Simulation summary

According to r2SCAN meta-GGA, BiRhS (space group P2_13, no. 198) (remark: without LO-TO splitting) has a highest phonon wavenumber at q = 0 (without LO–TO splitting) of 312 cm-1.

At the r2SCAN meta-GGA level, sodium orthoniobate (Na3NbO4) (space group R3m, no. 160) (remark: without LO-TO splitting) shows a highest phonon wavenumber at q = 0 (without LO–TO splitting) of 778 cm-1.

Experiment gives NaI (Fm-3m) a highest zone-centre phonon of 115 cm⁻¹ (film, far-infrared transmission). According to r2SCAN+rVV10, sodium iodide (NaI) (space group P6_3/mmc, no. 194) (remark: without LO-TO splitting) has a highest phonon wavenumber at q = 0 (without LO–TO splitting) of 146 cm-1.

According to r2SCAN meta-GGA, Tl2Sr2O3 (space group R-3m, no. 166) (remark: without LO-TO splitting) has a highest phonon wavenumber at q = 0 (without LO–TO splitting) of 435 cm-1.

In experiments on Sc2O3 (Ia-3), the highest zone-centre phonon is 669 cm⁻¹ (powder, Raman). According to r2SCAN+D4, scandia (Sc2O3) (space group R-3c, no. 167) (remark: without LO-TO splitting) has a highest phonon wavenumber at q = 0 (without LO–TO splitting) of 656 cm-1.

At the r2SCAN+rVV10 level, K2PdSb2 (space group Cmcm, no. 63) (remark: without LO-TO splitting) shows a highest phonon wavenumber at q = 0 (without LO–TO splitting) of 231 cm-1.

According to r2SCAN meta-GGA, CaMgZr2N4 (space group I-4m2) (remark: without LO-TO splitting) has a highest phonon wavenumber at q = 0 (without LO–TO splitting) of 560 cm-1.

Experimentally, PbTiO3 (P4mm) has a highest zone-centre phonon of 794 cm⁻¹ (tetragonal, single crystal, A1(LO3) mode, Raman). According to r2SCAN meta-GGA, tetragonal PTO (remark: without LO-TO splitting) has a highest phonon wavenumber at q = 0 (without LO–TO splitting) of 741 cm-1.

According to r2SCAN meta-GGA, Ba2HfTiO6 (space group Fm-3m, no. 225) (remark: without LO-TO splitting) has a highest phonon wavenumber at q = 0 (without LO–TO splitting) of 786 cm-1.

At the r2SCAN meta-GGA level, ReO3-type CaHfF6 (remark: without LO-TO splitting) shows a highest phonon wavenumber at q = 0 (without LO–TO splitting) of 641 cm-1.

At the r2SCAN meta-GGA level, Ra2PdZrO6 (space group R-3m) (remark: without LO-TO splitting) shows a highest phonon wavenumber at q = 0 (without LO–TO splitting) of 728 cm-1.

According to r2SCAN+rVV10, Li4CaSn4Te7 (space group P2_1/m, no. 11) (remark: without LO-TO splitting) has a highest phonon wavenumber at q = 0 (without LO–TO splitting) of 384 cm-1.

According to DFT (PBEsol), Ba2Nb2O7 (space group Ima2, no. 46) (remark: without LO-TO splitting) has a highest phonon wavenumber at q = 0 (without LO–TO splitting) of 822 cm-1.

According to r2SCAN meta-GGA, KHfF5 (space group Cmcm, no. 63) (remark: without LO-TO splitting) has a highest phonon wavenumber at q = 0 (without LO–TO splitting) of 597 cm-1.

At the r2SCAN meta-GGA level, KTaW2O9 (space group Cm, no. 8) (remark: without LO-TO splitting) shows a highest phonon wavenumber at q = 0 (without LO–TO splitting) of 983 cm-1.

At the r2SCAN meta-GGA level, Li2PbF4 (space group I422) (remark: without LO-TO splitting) shows a highest phonon wavenumber at q = 0 (without LO–TO splitting) of 636 cm-1.

At the r2SCAN+rVV10 level, RbMgHF2 (space group P4/mmm, no. 123) (remark: without LO-TO splitting) shows a highest phonon wavenumber at q = 0 (without LO–TO splitting) of 1124 cm-1.

According to r2SCAN meta-GGA, palladium phosphide sulfide (PdPS) (space group Pbcn, no. 60) (remark: without LO-TO splitting) has a highest phonon wavenumber at q = 0 (without LO–TO splitting) of 479 cm-1.

At the r2SCAN+D4 level, LuSeF (space group Pmmn) (remark: without LO-TO splitting) shows a highest phonon wavenumber at q = 0 (without LO–TO splitting) of 367 cm-1.

At the r2SCAN meta-GGA level, indium(I) iodide (InI) (space group Cmcm, no. 63) (remark: without LO-TO splitting) shows a highest phonon wavenumber at q = 0 (without LO–TO splitting) of 82 cm-1.

At the r2SCAN meta-GGA level, Cs2ZrSeCl4 (space group Immm, no. 71) (remark: without LO-TO splitting) shows a highest phonon wavenumber at q = 0 (without LO–TO splitting) of 301 cm-1.

At the HSE06 hybrid DFT level, Na2TiO3 (space group Imm2, no. 44) (remark: without LO-TO splitting) shows a highest phonon wavenumber at q = 0 (without LO–TO splitting) of 825 cm-1.

At the r2SCAN meta-GGA level, Zn3In2S6 (space group P2/m, no. 10) (remark: without LO-TO splitting) shows a highest phonon wavenumber at q = 0 (without LO–TO splitting) of 375 cm-1.

At the r2SCAN meta-GGA level, Li4CoAl3O8 (space group R-3m) (remark: without LO-TO splitting) shows a highest phonon wavenumber at q = 0 (without LO–TO splitting) of 713 cm-1.

At the r2SCAN+rVV10 level, ZrPtSn (space group F-43m, no. 216) (remark: without LO-TO splitting) shows a highest phonon wavenumber at q = 0 (without LO–TO splitting) of 195 cm-1.

According to r2SCAN meta-GGA, CuC4N3 (space group Fdd2, no. 43) (remark: without LO-TO splitting) has a highest phonon wavenumber at q = 0 (without LO–TO splitting) of 2308 cm-1.

At the r2SCAN+rVV10 level, PbBi2Po2Te2 (space group R-3m, no. 166) (remark: without LO-TO splitting) shows a highest phonon wavenumber at q = 0 (without LO–TO splitting) of 130 cm-1.

According to r2SCAN meta-GGA, PaO(IO4) (space group P212121) (remark: without LO-TO splitting) has a highest phonon wavenumber at q = 0 (without LO–TO splitting) of 808 cm-1.

According to r2SCAN meta-GGA, ScTiTaO6 (space group P2_1/c, no. 14) (remark: without LO-TO splitting) has a highest phonon wavenumber at q = 0 (without LO–TO splitting) of 851 cm-1.

At the r2SCAN+rVV10 level, KLi3Se2 (space group P-3m1) (remark: without LO-TO splitting) shows a highest phonon wavenumber at q = 0 (without LO–TO splitting) of 411 cm-1.

According to r2SCAN meta-GGA, MgCdGeSe4 (space group Pnma, no. 62) (remark: without LO-TO splitting) has a highest phonon wavenumber at q = 0 (without LO–TO splitting) of 309 cm-1.

According to r2SCAN+rVV10, Li3TlCl6 (space group C2/m, no. 12) (remark: without LO-TO splitting) has a highest phonon wavenumber at q = 0 (without LO–TO splitting) of 332 cm-1.